Calculated properties

formula & symmetry & system & theory & remark & volume per atom [A^3/atom] & lab value \\
\hline
TiO2 & P3221 & - & DFT (PBE) & - & 20.2 & TiO2 (P42/mnm): volume 10.39 Å³/atom (300 K, diffraction) \\
Li2PtPdZn4 & R-3m & -1% uniaxial strain along [11-20] & DFT-LDA & - & 13.1 & - \\
Ni6GeSi2 & P-62m & - & DFT-LDA & - & 10.7 & - \\
SiGe7 & P-43m & -0.8% biaxial strain in the (111) plane & Tersoff (force field) & - & 22.0 & - \\
Sr₃CoNb₂O₉ & C2 & - & PBE+U & - & 13.4 & - \\
CuCoGeO₄ & Imma & - & PBE+U & - & 10.7 & - \\
CsCl-type RuGa & - & - & DFT (PBE) & - & 13.9 & volume 13.64 Å³/atom (diffraction) \\
ordered Hf₀.₅Zr₀.₅Br₄ & P2 & - & PBE+D3(BJ) & - & 32.3 & - \\
MgZnO2 & Cm & - & DFT (PBE) & - & 12.3 & - \\
ordered W₀.₈₇₅Mo₀.₁₂₅ & P-4m2 & -2% uniaxial strain along [110] & GFN1-xTB (tight binding) & - & 17.7 & - \\
MgTiGeO₅ & Amm2 & - & SevenNet-l3i5 (machine-learned potential) & - & 11.4 & - \\
PbCdSeTe & R3m & +1.6% uniaxial strain along [0001] & revTPSS & - & 28.3 & - \\
CrFeO₃ & R3c & -1% biaxial strain in the (0001) plane & DFT (PBE) & - & 9.8 & - \\
LiBaLaTeO6 & F-43m & at 8 GPa & PET-OMAD-S (machine-learned potential) & - & 12.3 & - \\
TiTaNb₅Ru₇ & Amm2 & -2% uniaxial strain along [100] & PET-MAD-S 1.6 (machine-learned potential) & - & 15.6 & - \\
Fe₅NiO₈ & R-3m & - & DFT (PBEsol) & not the ground state & 10.3 & - \\
GeTi₃O₈ & R3m & +3.6% biaxial strain in the (0001) plane & rigid-ion Morse (force field) & - & 23.5 & - \\
ScLiF₄ & R-3m & - & SevenNet-0 (machine-learned potential) & - & 11.5 & - \\
rock-salt InN & - & - & vdW-DF-C09 & - & 12.9 & InN (P63mc): volume 15.39 Å³/atom (diffraction) \\
TiMoSi₄ & Amm2 & +1.6% uniaxial strain along [100] & DFT (PBE) & - & 14.4 & - \\
ThCr₂Si₂ & I4/mmm & +1% biaxial strain in the (001) plane & PET-OMat-S (machine-learned potential) & - & 17.4 & - \\
CsCl-type MgLu & - & - & DFT (PBEsol) & - & 24.9 & volume 25.33 Å³/atom (diffraction) \\
ordered Si₀.₆₂₅Ge₀.₃₇₅ & P-43m & at 2 GPa & PBE+D2 & - & 20.2 & - \\
In₂GaSbAs₂ & Imm2 & - & DFT (PBEsol) & - & 28.3 & - \\